DFT results

orthorhombic CuGeNO in Pmc2_1, (010)-oriented surface, thickness t = 6.7 Å | SOGGA | VBM depth below vacuum 5.26 eV
tetragonal Ba2LiAg3In4 in P-4m2 | DFT-PBEsol | cell volume per atom 26.0 A^3/atom
monoclinic CaSc2Zn9 in C2/m, Au atom occupying a Zn lattice site (Au_Zn) (site 2 of 3), substituted fraction x = 1/27 | DFT-HSE06 | substitutional energy -0.62 eV
RhSbS3, Ir atom occupying a Rh lattice site (Ir_Rh) in a sheet, substituted fraction x = 1/8 | optB86b-vdW | VBM depth below vacuum 5.19 eV
cubic HfAgCuIn in F-43m, (110)-oriented surface, thickness t = 11.5 Å | DFT-PBEsol | specific surface energy 1.42 J m⁻²
hexagonal Ni3In in P6_3/mmc, (10-10)-oriented surface, thickness t = 9.1 Å | BEEF-vdW | density of states N(E) averaged over approximately E_F ± 0.2 eV 1.025 states/eV per atom | spin polarization near the Fermi level -46.25 % | maximum local spin moment 0.353 Bohr magnetons
rhombohedral PtTe in R-3m, Cl atom occupying a Te lattice site (Cl_Te), substituted fraction x = 1/14 | r2SCAN+D3(BJ) | density of states N(E) averaged over approximately E_F ± 0.4 eV 0.420 states/eV per atom
tetragonal antiperovskite Li2HOCl | SevenNet-l3i5+D3(BJ) (machine-learned potential) | lowest optical-branch frequency at the BZ center (negative for an imaginary mode) 178.5 cm-1
monoclinic Hf3Se4 in C2/m, (110)-oriented surface, thickness t = 13.7 Å | r2SCAN+SOC (remark: doubtful: it includes the strain energy of another functional's geometry) | specific surface energy 0.81 J m⁻²
tetragonal TaTi4C5 in I4/m, (001)-oriented surface, thickness t = 4.3 Å | DFT-PBEsol | specific surface energy 2.09 J m⁻²
hexagonal Hf3Cu4Si2 in P-62m, (10-10)-oriented surface, thickness t = 10.8 Å | DFT-HSE06 | theoretical energy band gap 0.00 eV
orthorhombic Ti2Al in Pnma, (010)-oriented surface, thickness t = 9.0 Å | DFT-PBEsol | specific surface energy 2.09 J m⁻²
orthorhombic TaPt in Pmma | PET-OMat-S (machine-learned potential) | cell volume per atom 16.4 A^3/atom
tetragonal Ni2CuAl in I4/mmm, (100)-oriented surface, thickness t = 7.4 Å | DFT-HSE06 | density of states N(E) averaged over approximately E_F ± 0.2 eV 0.314 states/eV per atom
trigonal NaIrS2 in P-3m1, neutral Li interstitial (Li_i), relative to the pure elements, supercell of 36 atoms | DFT-PBEsol | E_form 0.67 eV
tetragonal Rh5In7 in I4mm, neutral missing Rh atom (v_Rh) (10-fold site), cell size N_atoms = 36 | DFT-r2SCAN | density of states N(E) averaged over approximately E_F ± 0.4 eV 0.532 states/eV per atom
beta-zinc diphosphide in P2_1/c, Al atom occupying a Zn lattice site (Al_Zn) (site 1 of 2), substituted fraction x = 1/8 | DFT-r2SCAN | theoretical widest band gap in the vicinity of the Fermi level 0.897 eV | theoretical gap between the highest occupied and lowest unoccupied levels 0.000 eV; vs lab value: undoped ZnP2 (beta, monoclinic, P21/c): band gap 1.6 eV (exciton optical spectroscopy)
trigonal Pt3TeS3Se2 in P3m1, neutral missing Te atom (v_Te), relative to the pure elements, supercell of 36 atoms | r2SCAN+rVV10 | E_form 1.64 eV
trigonal Cd6Zn2SSe7 in P3m1 | DFT (LDA) | theoretical widest band gap in the vicinity of the Fermi level 0.365 eV | theoretical gap between the highest occupied and lowest unoccupied levels 0.365 eV
hexagonal WNi7 in P-6m2, neutral missing Ni atom (v_Ni) (site 3 of 3), 24-atom cell, W-rich growth conditions | DFT-HSE06 (remark: doubtful: it includes the strain energy of another functional's geometry) | E_form 1.83 eV
orthorhombic Ba3TaN3 in Cmcm | SG4 | orientationally averaged effective hole mass (harmonic average) 0.699 mₑ
cubic Sc4As3Se in Pm-3m | DFT-HSE06 | formation enthalpy -1.69 eV per atom
tetragonal Sr2MgS2I2 in I4/mmm | N12 | single-crystal elastic constant C33 47.59 GPa | single-crystal elastic constant C44 14.24 GPa | maximum phonon frequency at Γ (simulation cell) 384.2 cm-1 | ν_VRH 0.266 | isotropic aggregate V_P 3.802 km/s | v_t (polycrystal) 2.146 km/s
Ga3Al4P2As5 in I-4m2, Zn substituting for Al (next to 2 As and 2 P), 1 in 8 | DFT-PBEsol | substitutional energy 1.20 eV